Calculated properties

- Zr2Se3Te, free-standing 2D crystal: vdW-DF-cx VBM depth below vacuum 5.4 eV
- TaO2 (space group P21/c), (010) surface, 9.6 Å film: DFT-PBEsol VBM depth below vacuum 4.5 eV
- Sc4SSe5 (space group #12): DFT (LDA) DOS near EF (about ±0.4 eV) 0.181 states/eV per atom
- Be8S7O (space group #44): DFT-r2SCAN cell volume per atom 14 Å^3/atom
- Zn6S5Se (space group P1), neutral S interstitial, 36-atom cell, from the pure elements: DFT-PBEsol energy of formation 2.1 eV
- ZrPd5Ag2 (space group I4/mmm), (100) surface, 8.1 Å film: DFT-r2SCAN work function Φ 4.5 eV
- SnGe5 (space group #25), antimony incorporated on the germanium sublattice (Sb_Ge) (site 4 of 7), substitution level 1/20: DFT-PBEsol substitution energy 0.6 eV
- TcSi (space group #198): DFT-r2SCAN length of lattice vector a 4.745 Å; vs experiment: a = 4.755 Å
- WMo2Al8 (space group C2/m), (100) surface, 13.5 Å film: BLYP work function Φ 3.4 eV
- CdZn4SeTe4 (space group #44), (100) surface plane, thickness t = 8.6 Å: r2SCAN+D3(BJ) specific surface energy 0.4 J m⁻²
- Mg2Sn5 (space group #127): DFT-PBEsol E_form -0.1 eV/atom
- GaSnBi (space group #107): r2SCAN+SOC cell volume per atom 26 Å^3/atom
- Mo2AlSiGe2 (space group #38): DFT-HSE06 (remark: doubtful: it includes the strain energy of another functional's geometry) energy of mixing ΔE_mix (reference states: MoAlGe and MoSiGe, both in space group I4mm) -9.895 meV per atom
- ScCuOS (space group #166): DFT (LDA) hole eff. mass (directional harmonic avg.) 0.813 m_0
- TiNi2Te3 (space group #11), hafnium incorporated on the titanium sublattice (Hf_Ti), substitution level 1/4: DFT (LDA) (remark: doubtful: it includes the strain energy of another functional's geometry) substitution energy -0.1 eV
- CdHgSSe (space group #8), neutral selenium-site vacancy (V_Se) (next to 3 Cd and 1 Hg), relative to the pure elements, supercell of 32 atoms: DFT-r2SCAN energy of formation 2.1 eV